formula  symmetry  functional  remark  atomic volume [Å3/atom]  lab value
NaH3Se2O6  P21/c  r2SCAN0  -  11.9  -
wurtzite-stannite Cu₂CdGeS₄  Pmn2₁, No. 31  r²SCAN  -  19.8  volume = 19.85 Å³/atom (diffraction)
kesterite Cu₂ZnGeSe₄  -  vdW-DF2  -  25.0  Cu2ZnGeSe4 (I-42m): volume = 21.73 Å³/atom (diffraction)
lorándite TlAsS₂  -  vdW-DF3-opt2  -  25.8  volume = 25.61 Å³/atom (diffraction)
alpha′-Ga₂S₃  Cc, No. 9  BEEF-vdW  -  23.1  volume = 21.34 Å³/atom (294 K, diffraction)
scheelite-type NaIO4  I41/a  revPBE+D3  -  14.5  volume = 14.18 Å³/atom (diffraction)
β-GaN  -  LDA  -  11.1  GaN (P63mc): volume = 11.52 Å³/atom (diffraction)
Pr-Pt compound PrPt  Pnma, No. 62  HSE06  -  24.6  -
Ga₄SnS₇ (gallium tin sulfide)  Pc, No. 7  HSE06  -  23.8  volume = 22.91 Å³/atom (293 K, diffraction)
hexagonal FeGe  P6/mmm, No. 191  revTPSS  -  13.8  FeGe (P213): volume = 12.89 Å³/atom (diffraction)
Mn2O3  Pbca  B3LYP  -  10.7  volume = 10.43 Å³/atom (diffraction)
CdSiP₂  I4̄2d, No. 122  OFR2  -  21.0  -
Th₂S₃ (thorium sulfide)  Pnma, No. 62  HSE06  -  23.1  volume = 23.61 Å³/atom (diffraction)
rock salt SrTe  -  HSE06  -  37.6  -
lacunar spinel GaV4Se8  F-43m  r²SCAN  -  20.4  volume = 20.02 Å³/atom (diffraction)
Tl₂CeP₂S₇  P2₁/c, No. 14  MS2  -  26.2  volume = 25.06 Å³/atom (175 K, diffraction)
NdAlGe (neodymium aluminum germanide)  I4₁md, No. 109  optB88-vdW  -  22.4  -
TiBr₂ (titanium bromide)  P3̄m1, No. 164  PBEsol  it relaxed far from the starting structure  23.4  -
D8₈ Mn₅Si₃  -  r2SCANh  -  13.0  volume = 12.38 Å³/atom (diffraction)
beta-K₃AlF₆  I4/m, No. 87  LAK  -  14.8  -
EuZnGeS₄  Fddd, No. 70  PBE0  -  23.5  volume = 23.04 Å³/atom (296 K, diffraction)
BiCu3S3  P212121  HSEsol  -  18.8  volume = 19.26 Å³/atom (diffraction)
AuGa2  Fm-3m  r2SCAN0  -  18.3  volume = 18.57 Å³/atom (diffraction)
MoPt2-type VPt₂  -  vdW-DF2  -  16.0  volume = 14.39 Å³/atom (diffraction)